DFT results

Compound  Symmetry  Method  Remark  Average volume per atom [Å³ per atom]  measured
monoclinic TiBr₂Cl₂  P2  PBE+D3(BJ)  -  27.2  -
hexagonal magnesium zinc telluride MgZn₃Te₄  P6₃mc  DFT-PBE  -  30.8  -
hexagonal Ca-Cu compound CaCu₅  P6/mmm  MACE-MPA-0 (machine-learned potential)  -  15.4  -
GeSb2Se4  R3m  rev-vdW-DF2  -  26.0  -
orthorhombic Fe₂SeTe  Pmmn  DFT-PBEsol  -  16.0  -
monoclinic HfZrTi₂Ge₄Si₄  C2  PET-OMAD-S (machine-learned potential)  -  15.8  -
monoclinic Cd₃Zn₂S₂Se₃  Cm  Stillinger-Weber (force field)  -  24.5  -
orthorhombic hafnium zirconium nitride Hf₃ZrN₄  Imm2  DFT-PBE  -  11.9  -
γ-LiAlO₂  -  DFT-PBEsol  -  10.5  volume 10.43 Å³/atom (345 K, diffraction)
CoNiSi2  P21  PET-OMat-S (machine-learned potential)  -  11.1  -
Ti2GeO6  C2  DFT-PBEsol  doubtful  17.1  -
Bi3SbSe2Te4  Cm  PET-OMAD-S+D3(BJ) (machine-learned potential)  -  29.4  -
monoclinic Cs₂H₄AsPO₈  Pm  MACE-MPA-0+D3(BJ) (machine-learned potential)  -  15.2  -
Ga4P3As  Amm2  DFT-PBEsol  -  20.7  -
orthorhombic PdS₂  -  DFT-PBEsol  -  18.8  volume 18.99 Å³/atom (diffraction)
orthorhombic ruthenium tantalum oxide RuTaO₄  Cmmm  DFT-PBEsol  -  11.1  -